Q: What does DFT-PBEsol give for Ga2Ti5N3 (space group R-3m) (at 6 GPa)?
A: The cell volume per atom is 11.6 A^3/atom.

Q: What does DFT-PBEsol give for Bi4Sc2Ba3 (space group C2/m) (-1.5% biaxial strain in the (100) plane)?
A: The cell volume per atom is 36.8 A^3/atom.

Q: What does rev-vdW-DF2 give for Ga4BN4As (space group R3m) (at 2 GPa)?
A: The cell volume per atom is 12.4 A^3/atom.

Task: estimate the DFT-PBEsol result for Cd3BeTeS3 (space group Amm2) (remark: doubtful: two programs disagree under PBEsol).
Answer: cell volume per atom 23.9 A^3/atom

Task: estimate the DFT (r2SCAN) result for FeCaOTe (space group P21/m).
Answer: cell volume per atom 20.5 A^3/atom

Task: estimate the DFT (r2SCAN) result for silica (space group P6322) (-1% uniaxial strain along [1-100]).
Answer: cell volume per atom 15.6 A^3/atom
As measured, unstrained SiO2 (P3121) has a volume of 12.58 Å³/atom (diffraction).

Q: What does PET-OMat-S (machine-learned potential) give for Ir2Ti2Y (space group I4/mmm)?
A: The cell volume per atom is 19.4 A^3/atom.

Task: estimate the N12 result for InGa4N2As3 (space group R3m) (+2.4% uniaxial strain along [11-20]).
Answer: cell volume per atom 18.9 A^3/atom

Q: What does HSE06+D3 give for C16H24Cl2N2O4 (space group P-1) (-1% biaxial strain in the (001) plane)?
A: The cell volume per atom is 8.6 A^3/atom.
In experiments on unstrained C16H24Cl2N2O4 (P-1), the volume is 8.71 Å³/atom (100 K, diffraction).

Q: What does hybrid DFT (HSE06) give for ZnCa2Sb2 (space group C2/m) (+2% biaxial strain in the (010) plane)?
A: The cell volume per atom is 28.5 A^3/atom.

Q: What does HSE12s give for NiW3Ti2 (space group C2) (at 8 GPa)?
A: The cell volume per atom is 14.8 A^3/atom.

Task: estimate the DFT (LDA) result for C26H10N4 (space group P-1) (at 8 GPa).
Answer: cell volume per atom 7.8 A^3/atom
Experimentally, C26H10N4 (P-1) at ambient pressure has a volume of 12.45 Å³/atom (100 K, diffraction).

Task: estimate the DFT-PBEsol result for Al4Mn3 (space group Immm).
Answer: cell volume per atom 13.5 A^3/atom

Q: What does DFT (r2SCAN) give for GaCoFeV (space group F-43m) (remark: doubtful)?
A: The cell volume per atom is 11.6 A^3/atom.

Task: estimate the DFT-PBEsol result for Fe7Ge (space group I4/mmm).
Answer: cell volume per atom 11.3 A^3/atom

Task: estimate the DFT (LDA) result for Cu2AgRu (space group P2/m).
Answer: cell volume per atom 13.0 A^3/atom

Task: estimate the PET-OMat-S (machine-learned potential) result for Sn4CuAuCo2 (space group P-3m1).
Answer: cell volume per atom 19.0 A^3/atom

Q: What does rev-vdW-DF2 give for Mo3W2Ta3 (space group Pmmm)?
A: The cell volume per atom is 16.4 A^3/atom.

Q: What does rev-vdW-DF2 give for GeSc2Te4 (space group R-3m)?
A: The cell volume per atom is 30.0 A^3/atom.

Task: estimate the DFT-PBEsol result for GaPtV (space group Cmcm) (-1.5% uniaxial strain along [010]).
Answer: cell volume per atom 14.2 A^3/atom

Task: estimate the DFT-PBEsol result for Ga5As2Sb3 (space group R3m) (-0.75% biaxial strain in the (0001) plane).
Answer: cell volume per atom 25.9 A^3/atom

Q: What does DFT (r2SCAN) give for Ga2As2Se3Te3 (space group P2/m) (+0.5% uniaxial strain along [010])?
A: The cell volume per atom is 26.0 A^3/atom.

Q: What does PET-OMAD-S (machine-learned potential) give for Sr3Al2Ge2 (space group Immm) (-0.75% biaxial strain in the (100) plane)?
A: The cell volume per atom is 27.2 A^3/atom.

Q: What does hybrid DFT (HSE06) give for Ca2Sc2O5 (space group P4/mmm)?
A: The cell volume per atom is 13.6 A^3/atom.